Computed values

formula	space group	system	method	result	observed
BaFe2P2 (barium iron phosphide)	No. 139	-	RPBE	volume 18.4 Å³/atom	volume = 18.35 Å³/atom (diffraction)
ordered GeS0.125Se0.875	No. 6	-	LDA (VWN)	calculated smallest direct gap 0.650 eV	-
Fe2Co2PtNi intermetallic	No. 99	-	DFT-PBE	net magnetic moment 1.66 μB/atom	-
ordered Hg0.25Zn0.75Ba0.5Ca0.5O2	No. 123	[100] axis strained uniaxially by +1.6%	PET-OMAD-S (machine-learned potential)	energy relative to the unstrained cell 0.978 meV/atom; uniaxial stress, positive in tension 1.470 GPa	-
ordered Hf0.5Zr0.5O2	No. 59	-	HSE06@PBE	calculated band gap 6.24 eV	-
ordered Hf0.5Zr1.5CN	No. 25	-	DFT-PBEsol	density of states within about 0.2 eV of the Fermi level 0.197 states/eV per atom	-
CaMnSO2	P4/mmm	-	DFT (LDA)	density of states within about 0.4 eV of the Fermi level 0.311 states/eV per atom; largest spin moment on one atom 2.175 μB	-
CaCuP (calcium copper phosphide)	No. 194	[0001] axis strained uniaxially by +1.5%	rev-vdW-DF2	calculated band gap 0.00 eV	CaCuP (hexagonal, planar Cu-P sheets, P63/mmc): band gap = 0.9 eV (film, optical transmission and reflection)
VS	R-3m	-	DFT-PBE	volume 15.5 Å³/atom	VS (P63/mmc): volume = 14.21 Å³/atom (diffraction)
CsRb2FeF5 (cesium rubidium iron fluoride)	No. 127	-	PBE+U	volume 21.7 Å³/atom	-
WPtPd intermetallic	No. 44	-	DFT-PBEsol	longest distance from W to its first shell of neighbours 2.768 Å	-
AlAg intermetallic	No. 12	in the unit cell of AlCu	DFT-PBE	density of states within about 0.2 eV of the Fermi level 0.174 states/eV per atom	-
ordered Sn0.5Si0.5	No. 51	(010) biaxial strain, ε_∥ = -3%, ε_⊥ = 0	DFT-PBEsol	calculated band gap 0.00 eV	-
RuRhAl2 intermetallic	No. 123	pressurized to 12 GPa	PET-OMat-S (machine-learned potential)	volume 12.8 Å³/atom	-
1T-platinum ditelluride	-	+2% equibiaxial strain in (10-10)	PBE+D3(BJ)	calculated band gap 0.00 eV	PtTe2 (1T monolayer, P-3m1): band gap = 0.51 eV (monolayer, film, scanning tunneling spectroscopy)
Mn3FeGe2O8	Imma	-	PBE+U	volume 11.7 Å³/atom	-